monoclinic Ag5 Ba2 La1 S1 Se5 in Cm ((010)-plane biaxial strain: +0.5%) was studied in r2SCAN+D3(BJ)+SOC, where its calculated bandgap energy equals 1.49 eV.

Within DFT-LDA, monoclinic As2 Ca2 Cd1 Mg1 Sb2 Sr2 in Cm is found to have a calculated bandgap energy of 0.66 eV.

MgHg2Te3 in Cmc21 was studied in MVS, where its calculated bandgap energy equals 1.92 eV.

Zn2CdHgS3Se in Pm (-2.4% biaxial strain in the (001) plane) was studied in GW (G0W0@HSE06), where its calculated bandgap energy equals 1.83 eV.

Within r2SCAN-L, tetragonal Hf2 In1 Mo1 in P4/mmm (external pressure of 4 GPa) is found to have a calculated bandgap energy of 0.00 eV.

Within DFT (PBEsol), hexagonal Ge1 Na1 Sb1 in P6₃mc ((0001)-plane biaxial strain: -1%) (remark: doubtful: the gap is so narrow that the bands may be crossed or inverted) is found to have a calculated bandgap energy of 0.05 eV.

Within vdW-DF3-opt2, cubic Sc1 W4 Zr1 in F4̄3m is found to have a calculated bandgap energy of 0.00 eV.

Experiment gives unstrained PtSi (B31, Pnma) a band gap of 0 eV (a metal, no gap). Within TM, PtSi in Pm-3m (on the lattice of RuSi) is found to have a calculated bandgap energy of 0.00 eV.

SrTiPt2Ga in I-4m2 was studied in HISS, where its calculated bandgap energy equals 0.00 eV.

Experimentally, unstrained Mn3Ge (phase not stated) has a band gap of 0 eV (a metal, no gap). Cu3Au-type Mn₃Ge ((001)-plane biaxial strain: -2%) was studied in HSE06 hybrid DFT, where its calculated bandgap energy equals 0.00 eV.

orthorhombic B1 In2 N2 P1 in Imm2 was studied in HSE12s, where its calculated bandgap energy equals 0.81 eV.

Within HISS, cubic Ga1 In3 N4 in P4̄3m is found to have a calculated bandgap energy of 1.78 eV.

orthorhombic Ag1 Co2 Zr2 in Immm (at the lattice parameters of Zr₂Co₂Cu) was studied in HSE06 hybrid DFT, where its calculated bandgap energy equals 0.00 eV.

Within DFT (PBEsol), tetragonal Nb2 Pt3 in I4/mmm is found to have a calculated bandgap energy of 0.00 eV.

When Se2 Zr1 (P-3m1) is measured, the band gap is 1.12 eV (single crystal, optical absorption). Within HSE06+D3(BJ), hexagonal Se2 Zr1 in P6₃/mmc is found to have a calculated bandgap energy of 0.43 eV.

Within mBJ, tetragonal Ag1 N2 P1 in I4̄2d (external pressure of 16 GPa) is found to have a calculated bandgap energy of 3.15 eV.

tetragonal As1 Lu1 O8 Ta1 Y1 in I4̄m2 was studied in LDA+U, where its calculated bandgap energy equals 3.90 eV.

Within r2SCAN meta-GGA, trigonal Al3 Ga1 N3 P1 in P3m1 is found to have a calculated bandgap energy of 0.00 eV.

Within HSE06 hybrid DFT, Sc3Pd2Al3Si in P-62m is found to have a calculated bandgap energy of 0.00 eV.

Within HSE06 hybrid DFT, rhombohedral Al4 As4 Ga3 P3 in R3m is found to have a calculated bandgap energy of 1.92 eV.

Na2AcYTe3S in Pm was studied in DFT (PBEsol), where its calculated bandgap energy equals 1.30 eV.

Within HISS, trigonal Ca2 Li3 in P3̄m1 is found to have a calculated bandgap energy of 0.00 eV.

Within DFT (PBEsol), monoclinic Ag1 C2 Cu1 in C2/m (at the lattice parameters of AgCuO₂) is found to have a calculated bandgap energy of 0.00 eV.

Within LAK, scheelite ZrGeO₄ ((001)-plane biaxial strain: +4.5%) is found to have a calculated bandgap energy of 4.07 eV.

cubic In1 Mg7 in Fm3̄m was studied in SOGGA, where its calculated bandgap energy equals 0.00 eV.

Within DD-r2SCANH, cubic Cd3 S4 Zn1 in P4̄3m is found to have a calculated bandgap energy of 2.83 eV.

rhombohedral Na1 Rh1 Se2 in R3̄m was studied in GW (G0W0@HSE06), where its calculated bandgap energy equals 1.73 eV.

Within HSEsol, rhombohedral Ge1 Pd2 Si1 Ti2 in R3m ((0001)-plane biaxial strain: +2.4%) is found to have a calculated bandgap energy of 0.82 eV.

monoclinic Au1 La1 Te2 in C2/m was studied in GW (G0W0@r2SCAN), where its calculated bandgap energy equals 1.08 eV.

tetragonal Al2 La4 O1 in I4/mmm was studied in HSE03, where its calculated bandgap energy equals 0.00 eV.

hexagonal In2 Se1 Te1 in P6̄m2 was studied in DD-RSH-CAM, where its calculated bandgap energy equals 0.88 eV.

Within HSE06 hybrid DFT, cubic Mo1 Nb1 Ru1 Zr1 in F4̄3m is found to have a calculated bandgap energy of 0.00 eV.